DFT results

SrLa₄Al₄TiO₁₅ (space group Pmma) by r2SCAN => bulk modulus 207 GPa
MgHg₂Te₃ (space group Cc) by HSE06 => calculated min. direct gap 1.05 eV
TiCuSiAs (space group P4/nmm), (102) surface by PBEsol => surface energy γ 1.47 J m-2
(10-1) As₁₆S₁₇ surface (space group P1) by r2SCAN+rVV10 => surface energy γ 0.16 J m-2
CuAu-I-type MnPt by r2SCAN => average interband ε2 from 800 to 2500 nm 15.8, spectrally averaged (700–1350 nm) volume-normalised absorption of a small nanosphere in water 1.4 μm² per μm³, spectrally averaged (400–700 nm) volume-normalised absorption of a small nanosphere in water 8.5 μm² per μm³
DyFeO₃ (space group Pnma) by Meep, on r2SCAN+U with the gap of HSE06 => extinction ratio of the wire grid at 248 nm 25.4 dB, WGP transmission T (λ = 248 nm) 45 %
Cu₂Ga₂TeS₃ (space group C2) by r2SCAN => lattice thermal conductivity along the a axis at room temperature from the Boltzmann transport equation with r2SCAN 8.53 W/m·K, κ_lat,b (300 K, BTE, r2SCAN) 6.93 W/m·K, lattice thermal conductivity along the c axis at room temperature (BTE, r2SCAN) 8.18 W/m·K, mean free path above which phonons carry half of the heat at room temperature (Boltzmann transport, r²SCAN) 188.8 nm, κL (avg., isotopically pure, 300 K, r2SCAN-BTE) 7.98 W/m·K, four-phonon scattering fraction for heat-carrying modes at room temperature from the Boltzmann transport equation with r2SCAN 11.4 %
Tl₂Te₃ (space group C2/c) by vdW-DF-cx => magnetization M 0.00 μ_B/atom
BaAgTeF (space group P4/nmm) by r2SCAN+rVV10 => rigidity modulus 18 GPa, modulus of elasticity 49 GPa
BiSbTeSe₂ (space group R3m) by HSE06 => calculated bandgap 0.90 eV [experiment: BiSbTeSe2 (phase not stated): band gap 0.3 eV (single crystal, approximate, bulk gap of topological insulator)]
(201) Cs₄O surface (space group I4₁/amd) by r2SCAN+rVV10 => vacuum work function 1.69 eV
chalcopyrite ZnGeP2 (space group I-42d) by HSE06 => a-axis lattice thermal conductivity at room temperature (BTE, HSE06) 40.05 W/m·K, b-axis lattice thermal conductivity at room temperature (HSE06, phonon BTE) 40.05 W/m·K, component of the lattice thermal conductivity tensor along c at room temperature (DFT-HSE06, BTE) 42.04 W/m·K, Λ50 at room temperature (phonon BTE, HSE06) 518.7 nm, orientation-averaged phonon thermal conductivity at room temperature excluding phonon-isotope scattering (BTE with the HSE06 hybrid functional) 43.78 W/m·K, proportion of heat-carrying phonon scattering due to 4-phonon interactions at room temperature (Peierls-Boltzmann equation, HSE06 hybrid functional) 8.6 % [experiment: thermal conductivity 35 W/(m K) (in the basal plane, 300 K), thermal conductivity 36 W/(m K) (chalcopyrite, single crystal, along c)]